When tetragonal Cs2LiInI6 (No. 123) is calculated with DFT-PBEsol, the unit-cell parameter a is 5.893 Å, the unit cell dimension c is 11.80 Å, the calculated density is 4.656 g/cm³ and the average nearest-neighbour interatomic distance is 3.097 Å.
When t-ZrO2 is calculated with DFT-r2SCAN, the bulk modulus is 190 GPa. In experiments on ZrO2 (P21/c), the bulk modulus is 187 GPa (single crystal, average of single-crystal elastic constants from Brillouin scattering).
We ran DFT (LDA) on 6H-SiC (No. 186) (started as P63mc (form 1)) and found that its atomic volume is 10.3 Å³ per atom. As measured, it has a volume of 10.36 Å³/atom (6-layer polytype, diffraction).
When RuWTi2O8 (Cm) is calculated with DFT (LDA), the enthalpy of formation is -2.64 eV atom⁻¹.
When tetragonal HfAl (No. 123) is calculated with DFT-r2SCAN (remark: without LO-TO splitting), the top zone-centre optical mode is 279 cm-1.
We ran DFT-PBE on monoclinic In4Ga2P3As3 (No. 8) and found that its atomic volume is 26.0 Å³ per atom.
When orthorhombic Mn2FePd3 (No. 65) is calculated with DFT (LDA), the magnetic moment is 1.77 μB per atom.
We ran DFT-PBEsol on monoclinic InGaO3 (No. 8) (+1.6% uniaxial strain along [001]) and found that its atomic volume is 12.0 Å³ per atom. In the lab, unstrained InGaO3 (P63/mmc) shows a volume of 11.42 Å³/atom (diffraction).